DFT results

At the PBEsol level, the (11-20) face of Mo6Ta in R-3 (film thickness 5.9 Å) shows a work function of 4.34 eV.

According to HSE12s, the (10-10) face of CCoZr in P-62m (film thickness 10.3 Å) (remark: doubtful) has a work function of 2.96 eV.

At the r2SCAN level, the (100) face of Ga2IrLaPd in P4/nmm (film thickness 6.4 Å) shows a work function of 3.87 eV.

At the PBEsol level, the (001) face of NTiV in P21/c (film thickness 8.6 Å) shows a work function of 3.29 eV.

According to r2SCAN+rVV10, the (100) face of Ni5V in Cmmm (film thickness 3.5 Å) has a work function of 4.96 eV.

At the HSE06 level, the (100) face of Te2Y in P4/nmm (film thickness 6.6 Å) shows a work function of 5.06 eV.

According to vdW-DF-cx, the (110) face of K3Sb2 in C2/c (film thickness 19.3 Å) has a work function of 1.40 eV.

At the vdW-DF3-opt2 level, the (101) face of FeHf4Pt in P4/mcc (film thickness 6.3 Å) shows a work function of 4.12 eV.

According to r2SCAN+D3(BJ)+SOC, the (100) surface of Ca2In2Bi3 in C2/m (8.1 Å film) has a work function of 3.83 eV.

At the r2SCAN level, the (110) face of ordered Ba0.5Sr0.25Ca0.25 in P4mm (film thickness 16.9 Å) shows a work function of 2.57 eV.

According to PBEsol, the (010) face of B4MnNbTa in Imm2 (film thickness 4.8 Å) has a work function of 4.86 eV.

At the PBEsol level, the (0001) face of Ge2Ta in P6222 (film thickness 11.2 Å) shows a work function of 4.41 eV.

According to LDA, the (10-10) face of InMgNi2 in P63/mmc (film thickness 11.1 Å) has a work function of 4.41 eV.

According to HISS, the (101) face of Ge4Pd5Pt4 in I4/m (film thickness 7.4 Å) has a work function of 5.20 eV.

At the r2SCAN+SOC level, the (100) face of Cu2YZn in Pnma (film thickness 3.4 Å) shows a work function of 3.72 eV.

According to PBEsol, the (100) surface of MgAgCu2 in I-4m2 (9.6 Å film) has a work function of 4.05 eV.

At the PBEsol level, the (100) face of 3C-IrO3Sr (film thickness 11.2 Å) (remark: doubtful: the cells may differ in a second way, such as a distortion that only some of them made, so their differences needn't come from the stated change) shows a work function of 5.04 eV. In experiments on IrO3Sr (orthorhombic perovskite, Pnma), the work function is 5.3 eV (film, XPS secondary electron cut-off).

According to SOGGA, the (11-20) face of N3ScY2 in P-3m1 (film thickness 5.0 Å) has a work function of 2.87 eV.

At the PBEsol level, the (110) face of Hf2OZr in Pnna (film thickness 9.4 Å) shows a work function of 3.40 eV.

According to PBEsol, the (110) face of Sc4Y in I4/m (film thickness 15.5 Å) has a work function of 3.10 eV.

At the HSEsol level, the (010) face of TiW3 in Immm (film thickness 6.6 Å) shows a work function of 4.98 eV.

At the r2SCAN+D3(BJ)+SOC level, the (100) surface of LaRhGa in P4/nmm (6.4 Å film) shows a work function of 3.11 eV.

According to r2SCAN, the (110) face of AgInLaSr in F-43m (film thickness 5.5 Å) has a work function of 2.92 eV.

According to HSE06, the (110) face of MnRh2Zr in Fm-3m (film thickness 8.9 Å) has a work function of 4.12 eV.

At the GAM level, the (100) face of Ag3Au2Zn6 in C2/m (film thickness 18.7 Å) shows a work function of 4.17 eV.

At the HSE03 level, the (110) surface of Co3Ga2 in P4/mmm (7.9 Å film) (remark: doubtful: the cells may be in different spin or electronic states, so their differences needn't come from the stated change) shows a work function of 4.42 eV.

According to r2SCAN+SOC, the (11-20) face of CaCu2Ge2Sc in P-3m1 (film thickness 8.4 Å) has a work function of 3.93 eV.

At the PBEsol level, the (0001) face of MoPd3Pt3 in P63/m (film thickness 4.5 Å) shows a work function of 5.35 eV.

At the optB88-vdW level, the (11-20) face of C2HfSc3Sn2 in P3m1 (film thickness 8.3 Å) shows a work function of 3.15 eV.

According to HSE06, the (100) face of AlLaZn in Imm2 (film thickness 4.6 Å) has a work function of 3.50 eV.

According to WC, the (010) face of C2HfTa2 in Immm (film thickness 4.3 Å) has a work function of 3.27 eV.

At the PBEsol level, the (11-20) face of Al2C2V3W in P3m1 (film thickness 5.8 Å) shows a work function of 4.01 eV.